Calculated properties

According to DFT (LDA), rutile stannic oxide (4.5 GPa) has a mean atomic volume of 11.5 Å^3/atom. Experimentally, SnO2 (P42/mnm) at ambient pressure has a volume of 11.91 Å³/atom (diffraction).